Calculated properties

| crystal | space group | case | theory | remark | result | expt. |
|---|---|---|---|---|---|---|
| Ni6TlAlN2 | P4/mmm | neutral Al vacancy, 40-atom cell, from the pure elements | r2SCAN meta-GGA | doubtful: it includes the strain energy of another functional's geometry | defect formation enthalpy ΔHf 1.95 eV | - |
| (100)-oriented wurtzite-derived magnesium germanium nitride surface | - | thickness t = 8.2 Å | DFT-LDA | - | average nearest-neighbour interatomic distance 1.837 angstrom; separation of the film's two opposite outermost atomic planes 6.543 angstrom; minimum distance between any two atoms 1.746 angstrom | - |
| IrSi (iridium monosilicide) | - | slab model of the (100) surface, ~8 Å thick, outermost Si replaced by C | optB86b-vdW | - | electron work function 5.48 eV | - |
| Al4C | R-3m, No. 166 | - | SevenNet-l3i5 (machine-learned potential) | - | volume per atom 19.8 A^3/atom | - |
| ZnSnP2 (zinc tin diphosphide) | P-4m2, No. 115 | silicon substituting for phosphorus, 1/16 substitution | DFT (PBE) | doubtful | substitution energy 1.43 eV | - |
| zinc-blende aluminium arsenide | - | neutral aluminum on the arsenic site, supercell of 54 atoms, under aluminum-rich conditions | DFT (PBEsol) | doubtful | defect formation enthalpy ΔHf 2.79 eV | - |
| ordered Ga0.5Al1.5O3 | R3, No. 146 | neutral aluminum monovacancy (site 2 of 3), supercell of 40 atoms | DFT (PBEsol) | - | largest single-site spin moment (m_max) 0.341 μB | - |
| Ga2SeS | P3m1 | sheet, 2 layers | PBE+D3(BJ) | - | EA 3.78 eV | - |
| Ga2O3 (gallium sesquioxide) | - | slab model of the (100) surface, ~12 Å thick, outermost Ga replaced by Al | HSE06@PBE | - | calculated lowest direct bandgap 4.561 eV | - |
| K2S (dipotassium monosulfide) | Fm-3m, No. 225 | (111) slab, thickness t = 8.5 Å | DFT-LDA | - | EA 1.47 eV | - |
| Na2TaNbO6 | R3, No. 146 | - | DFT (PBEsol) | - | volume per atom 11.9 A^3/atom | - |
| YSc3AlN5 | Imm2, No. 44 | - | PET-MAD-S 1.6 (machine-learned potential) | - | volume per atom 11.5 A^3/atom | - |
| (001)-oriented ordered Ta0.2Nb0.8N surface | I4/m, No. 87 | thickness t = 6.5 Å | DFT (PBEsol) | doubtful | D(E) averaged from about 0.2 eV below to about 0.2 eV above EF 0.663 states/eV per atom | - |
| La2AlGaO6 | C2/m | - | DFT (PBE) | - | ΔE_mix vs. Imma LaGaO3 and Imma LaAlO3 4.430 meV per atom | - |
| K3NbO8 | I-42m | neutral K vacancy (12-fold site), 24-atom cell | r2SCAN meta-GGA | - | mean radial shift ⟨Δr⟩ of the defect's first neighbours (negative if inward) 0.049 angstrom; maximum displacement of a host atom from its unrelaxed position 0.102 angstrom | - |
| γ-gallium monoselenide | R3m, No. 160 | two-dimensional crystal, 3 ML | WC | doubtful | E_vac − E_VBM 5.19 eV | GaSe (P-6m2): ionisation energy = 5.4 eV (ultraviolet photoemission in ultrahigh vacuum) |
| Cu2InGaO4 | Pmma, No. 51 | - | HSE06 hybrid DFT | - | calculated largest spacing between adjacent energy levels near the Fermi level 1.802 eV; calculated gap between the highest occupied and lowest unoccupied levels 1.802 eV | - |
| LuNi2B2C (lutetium nickel borocarbide) | I4/mmm, No. 139 | nitrogen substituting for boron, with 25% nitrogen | DFT (PBE) | doubtful: the average over energy may be far from the value at the Fermi level itself, and can even change the other way | D(E) averaged from about 0.4 eV below to about 0.4 eV above EF 0.451 states/eV per atom | - |
| (010)-oriented TiVSi4 surface | Amm2, No. 38 | thickness t = 6.9 Å | DFT (PBE) | - | D(E) averaged from about 0.2 eV below to about 0.2 eV above EF 0.539 states/eV per atom | - |
| Sc3Al | P63/mmc | - | SevenNet-0 (machine-learned potential) | - | formation energy from the elements -0.30 eV atom⁻¹ | - |
| Ti3CN2 | Cmmm | (010) surface, 19.1 Å film | DFT (PBEsol) | - | D(E) averaged from about 0.2 eV below to about 0.2 eV above EF 0.342 states/eV per atom | - |
| In2GaSb3 | Imm2, No. 44 | - | PW91 | - | bulk modulus K 40 GPa | - |
| ordered InAs0.6Sb0.4 | I-4m2, No. 119 | - | MACE-MPA-0+D3(BJ) (machine-learned potential) | - | volume per atom 31.0 A^3/atom | - |
| (11-20)-oriented ordered Ga0.5Al0.5N surface | P3m1, No. 156 | thickness t = 7.9 Å | DFT (PBEsol) | - | EA 3.61 eV | - |